Crystal  Space group  System  Theory  Remark  Result  lab value
ordered MoS0.5SeTe0.5  P-6m2, hexagonal  neutral Mo vacancy defect (Vac_Mo) (next to 3 Se and 3 Te), supercell size: 36 atoms, reference: pure elements  DFT (r2SCAN)  doubtful: it includes the strain energy of another functional's geometry  formation enthalpy 4.04 eV  -
Ni2CuIn2  P-3m1  -  N12  doubtful: it includes the strain energy of another functional's geometry  heat of formation -0.08 eV atom⁻¹  -
powellite (MoCaO4)  -  Ni substitutional on Mo (Ni_Mo), 1-in-4 replacement  hybrid DFT (HSE06)  doubtful: it includes the strain energy of another functional's geometry  energy of substitution 10.79 eV  -
AgNbZr2 (110) surface  P4/mmm, tetragonal  9.6 Å slab  r2SCAN+D3(BJ)  -  calculated energy gap 0.00 eV  -
LaKS2 (11-20) surface  R-3m, rhombohedral  10.6 Å slab  HSE12s  -  calculated energy gap 3.01 eV  LaKS2 (R-3m): band gap = 3.82 eV (doped, band edge in photoluminescence excitation)
Ir2CaO6 (10-11) surface  P-31m, trigonal  13.2 Å slab  MVS  -  calculated energy gap 0.00 eV  -
AlNbZrC (11-20) surface  P-6m2, hexagonal  7.9 Å slab  DFT (r2SCAN)  -  work function φ 3.19 eV  -
Pd3Hf (0001) surface  R-3m, rhombohedral  18.3 Å slab  DFT-PBEsol  -  surface energy γ 1.78 J m⁻²  -
ordered W0.75Mo0.25 (100) surface  P4/nmm, tetragonal  4.7 Å slab  DFT (r2SCAN)  -  density of states within about 0.2 eV of the Fermi energy 1.254 states/eV per atom  -
Te4O9  R-3  Ir substituting for Te (6-fold site), 1 in 16  rVV10  -  total spin magnetic moment of the cell 3 μB; max. atomic spin moment m_s 1.157 μB  -
ScInGe2O7  C2  neutral In interstitial, 33-atom cell, from the pure elements  r2SCAN+rVV10  -  formation enthalpy 3.90 eV  -
MnMgRbCl6 (100) surface  C2, monoclinic  9.8 Å slab  r2SCAN+rVV10  -  surface energy γ 0.25 J m⁻²  -
Zn2AuY3  P-3m1, trigonal  -  DFT (r2SCAN)  -  density of states within about 0.4 eV of the Fermi energy 0.660 states/eV per atom  -
PdPt5Fe4  P4/mmm, tetragonal  -  LAK  -  density of states within about 0.4 eV of the Fermi energy 0.622 states/eV per atom; spin polarization P close to the Fermi level -51.26 %; max. atomic spin moment m_s 3.363 μB  -
ordered CdS0.5Se0.125Te0.375  Cm, monoclinic  -  DFT-PBEsol  -  modulus of rigidity (Hill average) 14.38 GPa; Young's modulus E in the Hill approximation 39.35 GPa; polycrystalline Poisson's ratio ν (Hill average) 0.368  -
MoNb5N6  P-31m, trigonal  -  DFT (r2SCAN)  -  ρ 8.353 g/cc; average nearest-neighbour interatomic distance 2.218 Å; a 5.043 Å; length of lattice vector c 5.818 Å; mean Mo–neighbor distance (6 nearest neighbors) 2.213 Å; mean Nb–neighbor distance (6 nearest neighbors) 2.225 Å  -
RuSr2KO5  Immm, orthorhombic  -  DFT-PBEsol  not the ground state  density of states within about 0.2 eV of the Fermi energy 0.344 states/eV per atom; spin polarization P close to the Fermi level 7.19 %; max. atomic spin moment m_s 1.242 μB  -
ZnPt2ScSr  I-4m2, tetragonal  neutral Pt interstitial (Pt_i), supercell size: 25 atoms, reference: pure elements  MACE-MPA-0 (machine-learned potential)  -  formation enthalpy 0.80 eV  -
Ir2SrO6  P-31m, trigonal  Pt substitutional on Ir (Pt_Ir), 1-in-6 replacement  hybrid DFT (HSE06)  doubtful  total spin magnetic moment of the cell 3 μB; max. atomic spin moment m_s 1.146 μB  -
CaAl2Se4  I422  (100) surface, 3.7 Å film  HISS  -  calculated smallest direct gap 4.218 eV  -
Cs2HOCl  P21/m, monoclinic  -  WC  without LO-TO splitting  highest Γ-point phonon frequency 3544 cm-1  -
V2Ni3  Cmcm  -  hybrid DFT (HSE06)  -  density of states within about 0.2 eV of the Fermi energy 0.323 states/eV per atom; spin polarization P close to the Fermi level 21.42 %; max. atomic spin moment m_s 0.925 μB  -
RhRuLaAs2  I-4m2, tetragonal  neutral La-on-Ru antisite defect (La_Ru), supercell size: 25 atoms, reference: pure elements  PET-MAD-S 1.6 (machine-learned potential)  -  formation enthalpy 1.19 eV  -
K2H2AlOF5  Cmcm, orthorhombic  Sn substitutional on Al (Sn_Al), 1-in-4 replacement  DFT (LDA)  doubtful: it relaxed to a cell whose proportions differ from the given one's by over 8%  total spin magnetic moment of the cell 1 μB; max. atomic spin moment m_s 0.371 μB  -
Ni2SiO4 spinel  -  -  GAM  -  max. atomic spin moment m_s 1.534 μB  Ni2SiO4 (Pnma): ordered moment = 2.08 μB (for Ni, 2 K, neutron powder diffraction)
SnPd6Sr2  C2/m, monoclinic  -  SG4  -  average volume per atom 19.6 A^3/atom  -
SnHf2Se6  C2/m, monoclinic  2D slab, 1L  DFT (r2SCAN)  -  valence band maximum below the vacuum level 6.10 eV  -
Cs2AgRhF6  Fm-3m  (110) surface, 12.4 Å film  SevenNet-l3i5 (machine-learned potential)  -  surface energy γ 0.26 J m⁻²  -
TaBaNO2  Imma, orthorhombic  -  DFT (r2SCAN)  -  electron band mass 0.35 mₑ  -
β-K2SO4-type Ba2SiO4  -  In substitutional on Si (In_Si), 1-in-4 replacement  r2SCAN-L  doubtful: it includes the strain energy of another functional's geometry  energy of substitution 7.80 eV  -
TaTiSe4  C2/m, monoclinic  -  r2SCAN-L  doubtful: it includes the strain energy of another functional's geometry  heat of formation -0.81 eV atom⁻¹  -
Pd2PtGe4  P-1, triclinic  -  DFT (r2SCAN)  -  calculated energy gap 0.00 eV  -